Calculated properties

ZrNb$_2$MoN$_4$ (P-3m1), biaxial ε$_∥$ = +2%, (11-20) plane; DFT (PBEsol); lattice constant a 2.961 Å; lattice constant c 11.82 Å; density 8.072 g/cm³; mean distance to the nearest neighbour 2.214 Å; shortest distance from Zr to its first shell of neighbours 2.336 Å; longest distance from Zr to its first shell of neighbours 2.347 Å
ordered SnS$_{1.5}$Se$_{0.5}$ (P3m1), external pressure of 1.5 GPa; PBE+D3(BJ); lattice constant a 3.689 Å; lattice constant c 11.35 Å; density 5.119 g/cm³; mean distance to the nearest neighbour 2.602 Å; shortest distance from Se to its first shell of neighbours 2.682 Å; longest distance from Se to its first shell of neighbours 2.682 Å
PbV$_2$P$_4$O$_{14}$ (P-1); PBE+U; lattice constant a 4.898 Å; lattice constant b 7.198 Å; lattice constant c 8.098 Å [experimental value: a = 4.804, b = 7.113, c = 7.898 Å (single crystal, single-crystal X-ray diffraction, on the paper's own axes)]
hexagonal Li$_3$P (P6$_3$/mmc), biaxial ε$_∥$ = +3%, (0001) plane; DFT (PBEsol); lattice constant a 4.356 Å; lattice constant c 7.543 Å; density 1.387 g/cm³; mean distance to the nearest neighbour 2.510 Å; shortest distance from P to its first shell of neighbours 2.508 Å; longest distance from P to its first shell of neighbours 2.815 Å [experimental value: unstrained Li3P (Na3As type, P63/mmc): a = 4.273, c = 7.594 Å; unstrained Li3P (hexagonal, P63/mmc): density = 1.43 g/cm³]
LiFeWO$_4$ (P4$_3$22); PBE+U; lattice constant a 6.211 Å; lattice constant c 8.613 Å
TaNbO$_5$ (Pm); DFT-LDA; lattice constant a 3.798 Å; lattice constant c 6.715 Å; density 6.308 g/cm³; β of the conventional cell 106.3 °; longest distance from O to its first shell of neighbours 2.221 Å
ordered NaTa$_{0.5}$Nb$_{0.5}$O$_3$ (Amm2); DFT (PBE); lattice constant a 7.904 Å; lattice constant b 5.637 Å; lattice constant c 5.687 Å; density 5.450 g/cm³; mean distance to the nearest neighbour 2.039 Å; shortest distance from Ta to its first shell of neighbours 1.932 Å
ThSb$_2$ (P4/nmm), biaxial ε$_∥$ = -0.75%, (110) plane; DFT (PBEsol); lattice constant a 4.359 Å; lattice constant c 8.931 Å; density 9.308 g/cm³; mean distance to the nearest neighbour 3.124 Å; shortest distance from Sb to its first shell of neighbours 3.064 Å; longest distance from Sb to its first shell of neighbours 3.303 Å [experimental value: unstrained ThSb2 (Cu2Sb type (C38), P4/nmm): a = 4.353, c = 9.172 Å (X-ray diffraction)]